At the LDA level, the (100) surface of SrPd2As2 (I4/mmm) (8.7 Å film) (remark: doubtful: it includes the strain energy of another functional's geometry) shows a surface energy γ of 0.97 J m⁻².

According to r²SCAN, the neutral Hf vacancy (next to 6 C) in cubic Hf₄C₃N (Pm3̄m, no. 221) (cell size N_atoms = 32) has a mean density of states in a window of roughly ±0.4 eV centred on E_F of 0.226 states/eV per atom.

According to r²SCAN, Sb substituting for Ge (site 1 of 2) in Si8C5Ge3 (P-4) (1 in 6) has a calculated maximum gap around the Fermi energy of 0.476 eV and a calculated HOMO-LUMO gap of 0.000 eV.

According to r²SCAN, a neutral Nb-on-Ti antisite (site 1 of 3) in Ti5NbN6 (C2/m) (36-atom cell, from the pure elements) (remark: doubtful: it includes the strain energy of another functional's geometry) has an energy of formation of 1.73 eV.

According to rev-vdW-DF2, a sheet of SbGaSe2Te (Cm) (2 layers) (remark: doubtful) has a work function Φ of 5.35 eV.

At the PBEsol level, Si3Ge3N8 (Pm) shows a lattice constant a of 7.844 Å, a lattice parameter b of 3.006 Å and a lattice parameter c of 7.872 Å.

According to PET-OMat-S (machine-learned potential), a Sb dopant on a Te site (next to 1 Cd and 3 Hg) in trigonal CdHg₂Te₃ (P3m1, no. 156) (sublattice concentration 1/12) has a ΔE_sub of 0.91 eV.

At the PBEsol level, trigonal Ti₃Mo₃C₄Si₂ (P3m1, no. 156) shows a lattice constant a of 3.040 Å and a lattice parameter c of 17.50 Å.

According to r²SCAN, CsSbF6 (R-3) has a calculated E_g of 6.22 eV.

According to PBE+D3(BJ), InTe (P63/mmc) (under -1.2% of biaxial strain in the (0001) plane) has a lattice constant a of 4.258 Å and a lattice parameter c of 17.79 Å.

At the PBE+D3 level, a C dopant on a N site in wurtzite AlN (P6₃mc, no. 186) (2.78% C substitution) shows a total spin moment m_s of the cell of 1 μB and a largest on-site spin moment of 0.524 μB.

According to PBE, a (1 1 0)-oriented surface of tetragonal TiHfCN (P4/mmm, no. 123) (11.1 Å thick layer) has a mean density of states in a window of roughly ±0.2 eV centred on E_F of 0.249 states/eV per atom.

At the HSE06 level, the (0001) surface of WSn2 (P6222) (12.5 Å film) shows a work function Φ of 4.20 eV.

Experiment gives the (110) surface of GaP (F-43m) an ionisation energy of 5.95 eV ((110) face). At the PBE level, the (110) surface of zinc-blende GaP (F-43m) (7.8 Å film) shows an ionization potential (IP) of 5.37 eV.

At the PBEsol level, a (0 0 1)-oriented surface of orthorhombic W₂Ag (Fmmm, no. 69) (6.9 Å thick layer) shows a work function Φ of 5.64 eV.

According to HSE06, rhombohedral Ga₄Al₃InSb₈ (R3m, no. 160) has a calculated E_g of 1.01 eV.